Computed values

Formula, Symmetry, Case, Functional, Cell volume per atom [A^3/atom], observed
monoclinic Sb2F5, "P2, no. 3", -, r2SCAN+rVV10, 17, -
tetragonal SrMn2Co2AlGe2Si, "P4mm, no. 99", -, r2SCAN, 16, -
tetragonal Ni2TaSi, "I4/mmm, no. 139", -, r2SCAN, 13, -
tetragonal MgInSe2, "I4/mmm, no. 139", non-spin-polarized, r2SCAN+rVV10, 23, -
monoclinic AuTaO4, "C2/c, no. 15", -, r2SCAN, 13, -
orthorhombic WTeO6, "Imma, no. 74", -, r2SCAN, 16, -
hexagonal yttrium phosphide, "P-6m2, no. 187", -, r2SCAN+rVV10, 23, YP (Fm-3m): volume = 22.69 Å³/atom (diffraction)
tetragonal Al4Si3, "P-4m2, no. 115", -, r2SCAN, 18, -
trigonal TiZnSn6, "P3, no. 143", -, r2SCAN, 30, -